Relaxed structures from a DFT study of B on Si's site in HfSiO4 (I41/amd)

They can include metastable forms and reference structures, such as a clean host or a free molecule. Learned potentials proposed many of the starting structures, and made any amorphous part.

A periodic cell (BHf16O64Si15, charge +1), relaxed in HSE06:
96
Lattice="6.5812 -6.5812 5.9708 6.5812 6.5812 5.9708 -6.5812 -6.5812 5.9708" pbc="T T T"
O -1.203 -1.605 2.659
O 1.215 -1.611 2.661
Si 0.005 -1.645 3.742
Hf 3.255 1.645 3.693
O 3.286 -0.419 4.135
O 3.349 -2.842 4.165
O 0.001 -2.86 4.808
O 0.003 -0.449 4.821
Hf 0.002 -4.93 5.246
Si 3.312 -1.614 5.232
O -4.518 -4.971 5.608
O 4.517 -4.991 5.603
O -2.089 -4.923 5.639
O 2.093 -4.923 5.641
O 2.082 1.652 5.607
O 4.51 1.671 5.627
O 6.516 -3.188 5.976
O 2.088 -1.651 6.299
O 4.513 -1.526 6.323
Si -3.317 -4.938 6.7
Si 3.323 -4.94 6.701
Hf 0 -1.649 6.698
Si 3.293 1.661 6.697
Hf 6.585 5.009 6.756
Hf 6.584 -1.33 6.88
O -0.003 -6.154 7.129
O 0.002 -3.725 7.133
O 6.585 0.628 7.142
O 6.584 2.989 7.147
O 6.585 -5.946 7.224
O -3.281 -6.146 7.782
O 3.288 -6.145 7.784
O -3.35 -3.718 7.775
O 3.359 -3.716 7.772
O 3.31 0.452 7.784
O 3.278 2.871 7.784
Hf -3.288 -8.216 8.209
Hf 3.302 -8.214 8.203
Si 0.001 -4.942 8.204
Hf 3.275 -1.63 8.198
Si 6.586 1.815 8.247
B 6.585 -5.346 8.475
O -1.207 -8.211 8.644
O 1.219 -8.179 8.615
O -1.209 -1.645 8.62
O 1.214 -1.644 8.619
O 5.392 -1.646 8.626
O 7.781 -1.635 8.629
O 5.455 -5.045 9.217
O 7.713 -5.044 9.217
O -1.214 -4.944 9.28
O 1.217 -4.947 9.281
O 5.37 1.714 9.299
O 7.8 1.716 9.3
Si 0.017 -8.14 9.672
Hf 3.333 -4.937 9.664
Si 0.003 -1.685 9.684
Si 6.585 -1.658 9.733
Hf 3.291 1.652 9.694
Hf 9.877 1.654 9.697
O 3.256 -9.424 10.121
O 3.293 -7.001 10.11
O 3.304 -2.855 10.103
O 9.865 -2.854 10.101
O 3.313 -0.435 10.103
O 9.865 -0.434 10.097
O 0.226 -9.588 10.553
O -0.011 -7.047 10.837
O 0.005 -2.873 10.764
O 6.586 -2.872 10.779
O 0 -0.502 10.809
O 6.582 -0.431 10.778
Hf 0.007 -11.681 11.105
Si 3.269 -8.205 11.197
Hf 6.583 -4.951 11.162
Hf 0 -4.869 11.168
Si 3.297 -1.643 11.188
Si 9.877 -1.642 11.184
O 2.075 -4.915 11.599
O 4.504 -4.92 11.577
O 4.489 -8.236 12.269
O 2.058 -8.139 12.284
O 2.077 -1.619 12.265
O 4.508 -1.649 12.271
O 8.664 -1.645 12.262
O 11.094 -1.622 12.264
Si 3.293 -4.919 12.668
Hf 6.587 -1.651 12.677
O 6.566 -6.158 13.057
O 6.596 -3.721 13.113
O 3.288 -6.13 13.753
O 3.304 -3.71 13.757
Si 6.588 -4.965 14.142
Hf 3.31 -8.215 14.168
O 7.802 -5.056 15.211
O 5.382 -4.989 15.231

A periodic cell (BHf16O64Si15, net moment 1 μB), relaxed in HSE06 with forces of up to 0.17 eV/Å left:
96
Lattice="6.5812 -6.5812 5.9708 6.5812 6.5812 5.9708 -6.5812 -6.5812 5.9708" pbc="T T T"
O -1.214 -1.661 2.655
O 1.214 -1.661 2.655
Si 0 -1.65 3.731
Hf 3.273 1.646 3.702
O 3.29 -2.861 4.146
O 3.28 -0.434 4.145
O 0 -2.858 4.811
O 0 -0.432 4.798
Hf 0.001 -4.937 5.226
Si 3.29 -1.647 5.224
O -2.079 -4.936 5.637
O 2.079 -4.936 5.639
O 2.069 1.644 5.592
O 4.494 1.644 5.63
O -4.504 -4.937 5.651
O 4.505 -4.937 5.653
O 4.502 -1.656 6.304
O 2.076 -1.646 6.302
Si -3.286 -4.937 6.718
Si 3.287 -4.937 6.719
Hf 6.58 -1.666 6.749
Hf 0.001 -1.637 6.726
Si 3.274 1.645 6.694
Hf 6.58 4.953 6.748
O 0 -6.152 7.141
O 0 -3.721 7.141
O 6.583 0.428 7.129
O 6.583 2.861 7.129
O 6.583 -6.07 7.254
O 6.583 -3.803 7.254
O -3.276 -6.15 7.794
O 3.276 -6.151 7.794
O -3.275 -3.723 7.794
O 3.276 -3.721 7.794
O 3.271 0.433 7.776
O 3.271 2.856 7.777
Hf -3.285 -8.232 8.211
Hf 3.285 -8.232 8.207
Si 0 -4.936 8.216
B 6.583 -4.932 8.21
Hf 3.286 -1.641 8.209
Si 6.581 1.644 8.204
O -1.21 -8.247 8.643
O 1.211 -8.247 8.644
O -1.21 -1.626 8.644
O 1.211 -1.626 8.645
O 5.367 -1.631 8.626
O 7.796 -1.63 8.625
O 5.449 -4.936 9.167
O 7.715 -4.936 9.167
O -1.217 -4.936 9.29
O 1.217 -4.936 9.292
O 5.367 1.645 9.28
O 7.797 1.645 9.279
Si 0 -8.243 9.727
Hf 3.309 -4.936 9.668
Si 0 -1.629 9.727
Si 6.582 -1.642 9.702
Hf 3.282 1.644 9.693
Hf 9.883 1.644 9.698
O 3.291 -9.441 10.117
O 3.302 -7.016 10.116
O 3.301 -2.857 10.116
O 9.862 -2.858 10.116
O 3.291 -0.432 10.118
O 9.872 -0.431 10.117
O 0.001 -9.448 10.828
O 0.001 -7.024 10.792
O 6.581 -2.86 10.769
O 0.001 -2.85 10.791
O 0.001 -0.424 10.829
O 6.581 -0.434 10.782
Hf 6.583 -4.936 11.12
Si 3.292 -8.229 11.196
Hf -0.003 -4.937 11.194
Si 3.292 -1.644 11.197
Si 9.871 -1.644 11.195
Hf -0.001 -11.516 11.27
O 2.088 -4.937 11.599
O 4.512 -4.937 11.561
O 2.08 -8.237 12.276
O 4.505 -8.227 12.274
O 2.079 -1.636 12.276
O 4.506 -1.646 12.274
O 8.657 -1.645 12.273
O 11.084 -1.635 12.275
Si 3.308 -4.936 12.664
Hf 6.583 -1.655 12.696
O 6.581 -6.147 13.097
O 6.581 -3.725 13.097
O 3.31 -6.147 13.747
O 3.31 -3.727 13.748
Hf 3.297 -8.223 14.184
Si 6.582 -4.936 14.181
O 5.371 -4.936 15.263
O 7.792 -4.936 15.265

A periodic cell (BHf16O64Si15, charge -1), relaxed in HSE06 with forces of up to 0.17 eV/Å left:
96
Lattice="6.5812 -6.5812 5.9708 6.5812 6.5812 5.9708 -6.5812 -6.5812 5.9708" pbc="T T T"
O -1.216 -1.658 2.664
O 1.217 -1.657 2.664
Si 0 -1.652 3.735
Hf 3.211 1.645 3.69
O 3.287 -2.859 4.147
O 3.281 -0.437 4.144
O 0.001 -2.865 4.81
O 0 -0.451 4.815
Hf 0 -4.937 5.224
Si 3.29 -1.647 5.225
O -4.485 -4.936 5.635
O -2.071 -4.937 5.64
O 2.072 -4.938 5.64
O 4.486 -4.935 5.634
O 2.065 1.645 5.6
O 4.49 1.645 5.63
O 4.5 -1.656 6.305
O 2.077 -1.649 6.303
Si -3.284 -4.936 6.715
Si 3.285 -4.936 6.715
Hf 0 -1.626 6.729
Si 3.275 1.644 6.693
Hf 6.583 -1.725 6.759
Hf 6.583 5.017 6.759
O 0.001 -6.152 7.143
O 0.001 -3.721 7.142
O 6.581 0.419 7.133
O 6.581 2.869 7.132
O 6.582 -6.08 7.229
O 6.582 -3.796 7.238
O -3.279 -6.154 7.785
O 3.28 -6.153 7.786
O -3.279 -3.719 7.786
O 3.279 -3.72 7.786
O 3.272 0.432 7.776
O 3.272 2.857 7.775
Hf -3.288 -8.231 8.21
Hf 3.288 -8.23 8.211
Si 0 -4.937 8.224
B 6.583 -4.929 8.209
Hf 3.287 -1.643 8.211
Si 6.582 1.645 8.196
O -1.213 -8.247 8.645
O 1.214 -8.246 8.645
O -1.212 -1.629 8.645
O 1.213 -1.629 8.644
O 5.364 -1.634 8.634
O 7.799 -1.634 8.635
O 5.439 -4.934 9.188
O 7.723 -4.935 9.187
O -1.224 -4.936 9.288
O 1.225 -4.936 9.288
O 5.366 1.645 9.277
O 7.797 1.644 9.278
Si 0 -8.243 9.727
Hf 3.372 -4.936 9.664
Si 0.001 -1.631 9.726
Si 6.581 -1.639 9.705
Hf 3.272 1.645 9.692
Hf 9.892 1.645 9.69
O 3.295 -9.441 10.117
O 3.301 -7.018 10.115
O 3.302 -2.855 10.115
O 9.862 -2.854 10.115
O 3.295 -0.432 10.117
O 9.869 -0.432 10.117
O 0 -9.453 10.821
O 0 -7.028 10.79
O 0 -2.846 10.79
O 6.582 -2.84 10.786
O 0 -0.42 10.818
O 6.581 -0.427 10.781
Hf 6.58 -4.936 11.056
Si 3.292 -8.228 11.195
Hf 0.001 -4.936 11.196
Si 3.292 -1.645 11.195
Si 9.872 -1.645 11.196
Hf 0.001 -11.519 11.336
O 2.091 -4.937 11.601
O 4.517 -4.936 11.572
O 2.082 -8.237 12.275
O 4.505 -8.231 12.273
O 2.082 -1.635 12.275
O 4.504 -1.642 12.273
O 8.659 -1.642 12.274
O 11.081 -1.636 12.276
Si 3.306 -4.937 12.664
Hf 6.581 -1.666 12.701
O 6.582 -6.152 13.103
O 6.582 -3.721 13.103
O 3.309 -6.149 13.747
O 3.309 -3.724 13.746
Hf 3.295 -8.223 14.179
Si 6.582 -4.937 14.181
O 5.367 -4.936 15.259
O 7.797 -4.936 15.259

A periodic cell (BHf16O64Si15, net moment 1 μB), relaxed in HSE06 with forces of up to 0.29 eV/Å left:
96
Lattice="6.5812 -6.5812 5.9708 6.5812 6.5812 5.9708 -6.5812 -6.5812 5.9708" pbc="T T T"
O -1.216 -1.662 2.661
O 1.216 -1.643 2.656
Si 0.002 -1.646 3.731
Hf 3.381 1.644 3.719
O 3.284 -2.853 4.146
O 3.28 -0.428 4.148
O -0.002 -2.848 4.818
O 0.033 -0.413 4.781
Hf -0.005 -4.936 5.221
Si 3.289 -1.644 5.228
O -2.076 -4.937 5.643
O 2.068 -4.937 5.64
O 4.484 -4.937 5.632
O 2.067 1.644 5.561
O 4.499 1.644 5.631
O -4.502 -4.937 5.659
O 2.075 -1.646 6.303
O 4.5 -1.648 6.306
Si -3.285 -4.937 6.722
Si 3.282 -4.937 6.715
Hf 6.578 -1.693 6.749
Hf 0.005 -1.638 6.732
Si 3.259 1.644 6.684
Hf 6.578 4.983 6.751
O 0.01 -6.153 7.142
O 0.01 -3.721 7.142
O 6.586 0.425 7.134
O 6.586 2.864 7.134
O 6.527 -6.08 7.229
O 6.527 -3.794 7.232
O 3.283 -6.153 7.787
O -3.267 -6.146 7.809
O -3.267 -3.728 7.809
O 3.283 -3.721 7.788
O 3.262 0.435 7.768
O 3.262 2.854 7.768
B 6.445 -4.935 8.131
Hf -3.283 -8.238 8.209
Hf 3.287 -8.233 8.213
Si 0.039 -4.937 8.213
Hf 3.288 -1.641 8.212
Si 6.578 1.645 8.205
O -1.211 -8.241 8.645
O 1.211 -8.248 8.642
O -1.21 -1.634 8.645
O 1.211 -1.626 8.642
O 5.366 -1.63 8.633
O 7.797 -1.649 8.627
O 7.708 -4.937 9.073
O 5.432 -4.937 9.204
O -1.179 -4.937 9.295
O 1.245 -4.936 9.291
O 5.361 1.645 9.281
O 7.789 1.644 9.289
Si 0.002 -8.24 9.728
Hf 3.354 -4.937 9.667
Si 0.002 -1.634 9.728
Si 6.583 -1.647 9.702
Hf 3.275 1.645 9.694
Hf 9.879 1.645 9.702
O 3.293 -9.444 10.118
O 3.301 -7.017 10.118
O 3.301 -2.857 10.117
O 9.862 -2.864 10.118
O 3.293 -0.429 10.117
O 9.866 -0.439 10.117
O 0 -9.45 10.823
O 0.005 -7.022 10.791
O 0.005 -2.852 10.792
O 6.614 -2.879 10.753
O 0 -0.424 10.822
O 6.579 -0.444 10.789
Si 3.294 -8.23 11.196
Hf 0.032 -4.938 11.212
Hf 6.538 -4.937 11.163
Si 3.294 -1.644 11.195
Si 9.87 -1.648 11.198
Hf -0.007 -11.518 11.286
O 2.092 -4.937 11.609
O 4.509 -4.937 11.592
O 2.084 -8.248 12.28
O 4.512 -8.221 12.271
O 4.511 -1.652 12.271
O 2.085 -1.626 12.28
O 8.656 -1.646 12.274
O 11.081 -1.644 12.276
Si 3.297 -4.937 12.681
Hf 6.586 -1.654 12.704
O 6.576 -6.146 13.101
O 6.576 -3.727 13.101
O 3.302 -6.15 13.758
O 3.301 -3.724 13.757
Hf 3.298 -8.218 14.179
Si 6.578 -4.937 14.191
O 5.362 -4.937 15.263
O 7.793 -4.937 15.265

A periodic cell (BHf16O64Si15, charge +3), relaxed in HSE06 with forces of up to 0.26 eV/Å left:
96
Lattice="6.5812 -6.5812 5.9708 6.5812 6.5812 5.9708 -6.5812 -6.5812 5.9708" pbc="T T T"
O -1.222 -1.662 2.646
O 1.204 -1.656 2.646
Si -0.01 -1.642 3.724
Hf 3.3 1.641 3.699
O 3.288 -2.863 4.145
O 3.271 -0.431 4.141
O -0.006 -2.846 4.809
O -0.013 -0.407 4.777
Hf -0.006 -4.933 5.22
Si 3.283 -1.646 5.22
O -2.09 -4.935 5.634
O 2.08 -4.935 5.634
O 2.064 1.643 5.586
O 4.491 1.64 5.628
O -4.525 -4.939 5.658
O 4.517 -4.946 5.663
O 4.497 -1.656 6.3
O 2.067 -1.641 6.296
Si -3.297 -4.935 6.714
Si 3.284 -4.939 6.717
Hf -0.007 -1.643 6.718
Hf 6.572 -1.634 6.741
Si 3.268 1.644 6.692
Hf 6.569 4.921 6.745
O -0.005 -6.151 7.136
O -0.006 -3.719 7.136
O 6.574 0.434 7.126
O 6.575 2.856 7.123
O 6.58 -6.068 7.267
O 6.574 -3.805 7.258
O -3.284 -6.147 7.795
O 3.267 -6.149 7.797
O -3.285 -3.724 7.794
O 3.275 -3.726 7.796
O 3.264 0.434 7.773
O 3.266 2.857 7.77
Hf -3.294 -8.227 8.209
Hf 3.279 -8.23 8.207
Si -0.006 -4.936 8.207
B 6.577 -4.932 8.19
Hf 3.284 -1.643 8.204
Si 6.574 1.647 8.205
O -1.219 -8.243 8.639
O 1.204 -8.243 8.64
O -1.218 -1.631 8.641
O 1.206 -1.633 8.642
O 5.362 -1.635 8.62
O 7.788 -1.633 8.62
O 5.45 -4.926 9.131
O 7.701 -4.932 9.131
O -1.218 -4.936 9.287
O 1.204 -4.935 9.288
O 5.358 1.649 9.275
O 7.791 1.648 9.276
Si -0.008 -8.239 9.719
Hf 3.266 -4.943 9.668
Si -0.007 -1.632 9.721
Si 6.575 -1.647 9.699
Hf 3.282 1.648 9.691
Hf 9.867 1.646 9.693
O 3.279 -9.443 10.116
O 3.295 -7.013 10.114
O 3.297 -2.864 10.117
O 9.852 -2.863 10.115
O 3.282 -0.432 10.112
O 9.868 -0.431 10.114
O -0.008 -9.443 10.824
O -0.009 -7.017 10.784
O -0.01 -2.854 10.785
O 6.575 -2.873 10.759
O -0.009 -0.426 10.823
O 6.574 -0.437 10.778
Hf -0.005 -11.512 11.226
Si 3.284 -8.228 11.192
Hf -0.008 -4.939 11.193
Hf 6.576 -4.931 11.168
Si 3.285 -1.644 11.191
Si 9.863 -1.645 11.19
O 2.077 -4.942 11.599
O 4.504 -4.939 11.558
O 2.068 -8.238 12.27
O 4.499 -8.222 12.268
O 2.066 -1.63 12.266
O 4.497 -1.647 12.269
O 8.649 -1.648 12.267
O 11.079 -1.634 12.268
Si 3.299 -4.936 12.663
Hf 6.576 -1.647 12.692
O 6.577 -6.144 13.096
O 6.576 -3.729 13.093
O 3.302 -6.146 13.743
O 3.298 -3.722 13.74
Hf 3.284 -8.225 14.177
Si 6.575 -4.935 14.179
O 5.365 -4.931 15.261
O 7.783 -4.932 15.263

A periodic cell (BHf16O64Si15, charge +3, net moment 4 μB), relaxed in HSE06 with forces of up to 0.22 eV/Å left:
96
Lattice="6.5812 -6.5812 5.9708 6.5812 6.5812 5.9708 -6.5812 -6.5812 5.9708" pbc="T T T"
O -1.219 -1.642 2.627
O 1.2 -1.63 2.624
Si -0.01 -1.617 3.708
Hf 3.384 1.636 3.729
O 3.287 -2.869 4.144
O 3.27 -0.435 4.143
O -0.009 -0.318 4.688
O -0.004 -2.801 4.814
Hf -0.003 -4.929 5.218
Si 3.279 -1.651 5.221
O -2.114 -4.93 5.631
O 2.117 -4.93 5.628
O 2.073 1.645 5.58
O 4.503 1.641 5.628
O -4.583 -4.947 5.713
O 4.594 -4.942 5.74
O 4.495 -1.661 6.301
O 2.061 -1.642 6.298
Si -3.31 -4.945 6.723
Si 3.303 -4.942 6.731
Hf -0.007 -1.661 6.738
Hf 6.569 -1.544 6.711
Si 3.274 1.643 6.691
Hf 6.571 4.835 6.713
O -0.003 -6.14 7.115
O -0.003 -3.724 7.119
O 6.576 0.448 7.136
O 6.576 2.844 7.127
O 6.574 -6.091 7.312
O 6.576 -3.769 7.325
O -3.29 -6.149 7.808
O 3.277 -6.149 7.812
O -3.322 -3.735 7.811
O 3.302 -3.732 7.816
O 3.275 0.437 7.775
O 3.273 2.848 7.775
Hf -3.279 -8.243 8.204
Hf 3.265 -8.245 8.206
Si -0.005 -4.935 8.188
B 6.578 -4.924 8.197
Hf 3.269 -1.628 8.208
Si 6.575 1.65 8.223
O -1.213 -8.235 8.637
O 1.197 -8.235 8.637
O 5.365 -1.653 8.604
O 7.776 -1.671 8.604
O -1.215 -1.64 8.636
O 1.198 -1.639 8.636
O 5.413 -4.932 9.089
O 7.743 -4.929 9.076
O -1.203 -4.933 9.279
O 1.19 -4.934 9.283
O 5.368 1.653 9.294
O 7.784 1.652 9.293
Si -0.008 -8.238 9.721
Hf 3.183 -4.944 9.701
Si 6.568 -1.659 9.694
Si -0.008 -1.638 9.72
Hf 3.304 1.645 9.677
Hf 9.847 1.646 9.674
O 3.278 -9.45 10.115
O 3.294 -7.016 10.117
O 3.293 -2.862 10.113
O 9.853 -2.862 10.109
O 3.283 -0.428 10.112
O 9.865 -0.428 10.113
O 6.568 -2.923 10.711
O -0.007 -9.437 10.834
O -0.009 -7.008 10.785
O -0.009 -2.865 10.782
O 6.577 -0.457 10.778
O -0.008 -0.437 10.829
Hf 0.004 -11.517 11.091
Si 3.284 -8.234 11.192
Hf -0.007 -4.934 11.193
Si 3.287 -1.645 11.191
Si 9.858 -1.647 11.191
Hf 6.573 -4.915 11.293
O 2.063 -4.941 11.6
O 4.492 -4.937 11.554
O 2.068 -8.242 12.274
O 4.503 -8.226 12.269
O 8.643 -1.651 12.268
O 2.069 -1.635 12.267
O 4.502 -1.649 12.27
O 11.077 -1.635 12.266
Si 3.291 -4.938 12.663
Hf 6.573 -1.625 12.705
O 6.571 -6.145 13.095
O 6.572 -3.728 13.105
O 3.289 -6.145 13.747
O 3.292 -3.733 13.747
Hf 3.299 -8.211 14.177
Si 6.572 -4.94 14.18
O 5.364 -4.943 15.26
O 7.784 -4.943 15.255

A periodic cell (BHf16O64Si15, charge +2, net moment 1 μB), relaxed in HSE06 with forces of up to 0.18 eV/Å left:
96
Lattice="6.5812 -6.5812 5.9708 6.5812 6.5812 5.9708 -6.5812 -6.5812 5.9708" pbc="T T T"
O -1.202 -1.611 2.669
O 1.213 -1.613 2.67
Hf 3.255 1.641 3.701
Si 0.005 -1.646 3.752
O 3.305 -0.425 4.145
O 3.366 -2.844 4.159
O 0.003 -2.86 4.817
O 0.004 -0.452 4.83
Si 3.327 -1.626 5.233
Hf 0.003 -4.928 5.257
O -4.556 -4.923 5.635
O -2.11 -4.926 5.636
O 2.115 -4.929 5.638
O 4.56 -4.938 5.63
O 2.085 1.65 5.611
O 4.517 1.668 5.633
O 2.11 -1.652 6.306
O 4.553 -1.587 6.316
Si -3.328 -4.933 6.708
Si 3.336 -4.934 6.707
Hf 0.001 -1.65 6.692
Si 3.297 1.656 6.7
Hf 6.587 4.99 6.775
Hf 6.583 -1.272 6.925
O -0.001 -6.153 7.126
O 0.004 -3.728 7.13
O 6.587 -5.948 7.221
O 6.585 0.642 7.154
O 6.587 2.986 7.155
O -3.297 -6.147 7.781
O 3.308 -6.146 7.783
O -3.35 -3.72 7.788
O 3.359 -3.719 7.785
O 3.326 0.441 7.782
O 3.278 2.864 7.791
Hf -3.302 -8.216 8.203
Hf 3.316 -8.214 8.199
Si 0.003 -4.94 8.202
Hf 3.272 -1.64 8.209
Si 6.587 1.828 8.268
B 6.586 -5.355 8.481
O -1.214 -8.161 8.623
O 1.231 -8.135 8.602
O -1.207 -1.66 8.611
O 1.214 -1.657 8.612
O 5.393 -1.641 8.637
O 7.779 -1.63 8.639
O 5.457 -5.054 9.221
O 7.715 -5.052 9.221
O -1.21 -4.957 9.281
O 1.218 -4.959 9.28
O 5.371 1.72 9.311
O 7.802 1.718 9.312
Si 0.016 -7.992 9.597
Hf 3.335 -4.939 9.673
Si 0.003 -1.72 9.667
Si 6.586 -1.661 9.744
Hf 3.297 1.652 9.693
Hf 9.877 1.655 9.697
O 3.218 -9.426 10.122
O 3.281 -7.006 10.119
O 3.297 -2.853 10.105
O 9.874 -2.853 10.104
O 3.289 -0.432 10.112
O 9.891 -0.431 10.108
O 0.094 -9.578 10.443
O 0.006 -2.884 10.763
O 6.588 -2.878 10.783
O 0 -0.543 10.802
O 6.582 -0.431 10.783
O 0.002 -7.038 10.855
Hf 0.009 -11.788 11.103
Si 3.254 -8.212 11.201
Hf 6.585 -4.956 11.167
Hf 0.005 -4.856 11.166
Si 3.29 -1.645 11.192
Si 9.886 -1.644 11.188
O 2.073 -4.918 11.606
O 4.505 -4.924 11.581
O -0.046 -9.666 11.728
O 2.02 -8.188 12.279
O 4.47 -8.238 12.275
O 4.503 -1.653 12.269
O 2.07 -1.622 12.27
O 8.671 -1.649 12.261
O 11.103 -1.625 12.27
Hf 6.588 -1.653 12.648
Si 3.294 -4.923 12.672
O 6.574 -6.16 13.061
O 6.596 -3.712 13.132
O 3.272 -6.139 13.752
O 3.309 -3.717 13.764
Si 6.589 -4.969 14.144
Hf 3.316 -8.222 14.179
O 7.796 -5.059 15.23
O 5.388 -5.015 15.241

A periodic cell (BHf16O64Si15, charge +1), relaxed in DD-RSH-CAM with forces of up to 0.20 eV/Å left:
96
Lattice="6.5812 -6.5812 5.9708 6.5812 6.5812 5.9708 -6.5812 -6.5812 5.9708" pbc="T T T"
O -1.195 -1.611 2.663
O 1.207 -1.616 2.664
Si 0.005 -1.647 3.745
Hf 3.256 1.643 3.697
O 3.288 -0.427 4.137
O 3.345 -2.834 4.166
O 0.001 -2.855 4.81
O 0.003 -0.461 4.826
Hf 0.003 -4.929 5.249
Si 3.311 -1.615 5.232
O -4.514 -4.966 5.612
O 4.512 -4.988 5.607
O -2.099 -4.925 5.64
O 2.103 -4.925 5.642
O 2.092 1.652 5.612
O 4.506 1.67 5.63
O 6.511 -3.164 5.925
O 2.095 -1.65 6.299
O 4.502 -1.527 6.323
Si -3.318 -4.938 6.702
Si 3.325 -4.94 6.702
Hf 0.001 -1.649 6.703
Si 3.295 1.661 6.699
Hf 6.585 5.004 6.759
Hf 6.584 -1.328 6.874
O -0.003 -6.145 7.129
O 0.002 -3.732 7.134
O 6.584 0.633 7.143
O 6.586 -5.941 7.237
O 6.584 2.982 7.152
O -3.286 -6.139 7.781
O 3.293 -6.138 7.785
O -3.35 -3.728 7.775
O 3.359 -3.726 7.773
O 3.311 0.46 7.784
O 3.283 2.864 7.784
Hf -3.287 -8.216 8.207
Hf 3.302 -8.214 8.2
Si 0.002 -4.941 8.203
Hf 3.274 -1.63 8.199
Si 6.586 1.811 8.247
B 6.586 -5.359 8.489
O -1.2 -8.203 8.637
O 1.213 -8.171 8.608
O -1.202 -1.644 8.623
O 1.207 -1.644 8.623
O 5.398 -1.637 8.626
O 7.774 -1.627 8.628
O 5.464 -5.064 9.235
O 7.706 -5.064 9.234
O -1.205 -4.943 9.278
O 1.209 -4.945 9.279
O 5.378 1.715 9.298
O 7.793 1.716 9.299
Si 0.019 -8.138 9.661
Hf 3.332 -4.938 9.668
Si 0.003 -1.68 9.686
Si 6.586 -1.654 9.729
Hf 3.292 1.651 9.694
Hf 9.878 1.653 9.7
O 3.257 -9.417 10.123
O 3.292 -7.009 10.112
O 3.305 -2.847 10.105
O 9.865 -2.847 10.102
O 3.307 -0.441 10.106
O 9.869 -0.441 10.1
O 0.208 -9.583 10.524
O -0.007 -7.058 10.83
O 0.004 -2.865 10.761
O 6.586 -2.865 10.772
O 0.001 -0.503 10.807
O 6.583 -0.438 10.778
Hf 0.007 -11.678 11.102
Si 3.27 -8.206 11.197
Hf 6.584 -4.954 11.167
Hf 0 -4.865 11.161
Si 3.295 -1.644 11.188
Si 9.88 -1.642 11.183
O 2.079 -4.915 11.602
O 4.494 -4.922 11.582
O 4.482 -8.235 12.269
O 2.067 -8.141 12.282
O 2.083 -1.622 12.265
O 4.5 -1.648 12.266
O 8.673 -1.645 12.257
O 11.088 -1.623 12.263
Si 3.291 -4.918 12.67
Hf 6.588 -1.65 12.671
O 6.569 -6.151 13.061
O 6.595 -3.728 13.113
O 3.285 -6.122 13.752
O 3.302 -3.717 13.757
Si 6.588 -4.964 14.143
Hf 3.311 -8.215 14.17
O 7.795 -5.051 15.211
O 5.39 -4.991 15.229

A periodic cell (BHf16O64Si15, net moment 1 μB), relaxed in DD-RSH-CAM with forces of up to 0.19 eV/Å left:
96
Lattice="6.5812 -6.5812 5.9708 6.5812 6.5812 5.9708 -6.5812 -6.5812 5.9708" pbc="T T T"
O -1.201 -1.68 2.64
O 1.202 -1.68 2.641
Si 0 -1.648 3.723
Hf 3.239 1.653 3.699
O 3.273 -0.447 4.141
O 3.299 -2.858 4.151
O 0 -2.846 4.808
O 0 -0.436 4.782
Hf 0 -4.929 5.231
Si 3.289 -1.648 5.224
O -2.098 -4.938 5.635
O 2.099 -4.938 5.635
O 2.078 1.644 5.602
O 4.49 1.638 5.63
O -4.517 -4.964 5.665
O 4.518 -4.964 5.665
O 4.494 -1.656 6.301
O 2.084 -1.645 6.3
Si -3.296 -4.938 6.718
Si 3.297 -4.937 6.718
Hf 0 -1.631 6.721
Si 3.28 1.642 6.693
Hf 6.582 4.835 6.723
Hf 6.582 -1.707 6.759
O 0.001 -6.138 7.131
O 0 -3.725 7.139
O 6.582 0.404 7.138
O 6.582 2.809 7.121
O 6.582 -3.801 7.231
O 6.582 -6.104 7.335
O -3.308 -6.143 7.793
O 3.308 -6.143 7.793
O -3.276 -3.727 7.785
O 3.276 -3.727 7.785
O 3.274 0.442 7.779
O 3.278 2.846 7.774
Hf -3.285 -8.234 8.21
Hf 3.286 -8.234 8.21
Si 0 -4.935 8.212
Hf 3.286 -1.643 8.21
Si 6.582 1.607 8.209
B 6.582 -4.745 8.322
O -1.205 -8.241 8.637
O 1.205 -8.241 8.637
O -1.203 -1.625 8.648
O 1.203 -1.625 8.647
O 5.374 -1.641 8.635
O 7.789 -1.641 8.635
O 5.449 -4.854 9.2
O 7.714 -4.854 9.2
O -1.212 -4.946 9.282
O 1.212 -4.946 9.282
O 5.373 1.637 9.277
O 7.79 1.637 9.278
Si 0 -8.239 9.712
Hf 3.343 -4.928 9.67
Si 0 -1.625 9.728
Si 6.582 -1.634 9.707
Hf 3.283 1.641 9.691
Hf 9.88 1.641 9.69
O 3.284 -9.439 10.122
O 3.309 -7.028 10.111
O 3.293 -2.847 10.117
O 9.871 -2.847 10.117
O 3.289 -0.437 10.118
O 9.874 -0.437 10.118
O 0 -9.444 10.803
O 0 -7.04 10.78
O 0 -2.854 10.784
O 6.582 -2.822 10.795
O 0 -0.437 10.841
O 6.582 -0.424 10.774
Hf 6.581 -4.922 11.102
Hf 0 -11.485 11.224
Si 3.293 -8.229 11.195
Hf 0.001 -4.973 11.178
Si 3.289 -1.643 11.193
Si 9.875 -1.643 11.193
O 2.092 -4.943 11.601
O 4.504 -4.938 11.573
O 2.088 -8.237 12.272
O 4.498 -8.226 12.271
O 2.078 -1.64 12.268
O 4.489 -1.636 12.274
O 8.674 -1.636 12.274
O 11.085 -1.64 12.268
Si 3.302 -4.939 12.664
Hf 6.581 -1.652 12.688
O 6.582 -6.142 13.098
O 6.582 -3.725 13.101
O 3.308 -6.139 13.75
O 3.303 -3.735 13.745
Hf 3.296 -8.224 14.18
Si 6.582 -4.934 14.169
O 5.382 -4.93 15.26
O 7.781 -4.93 15.26
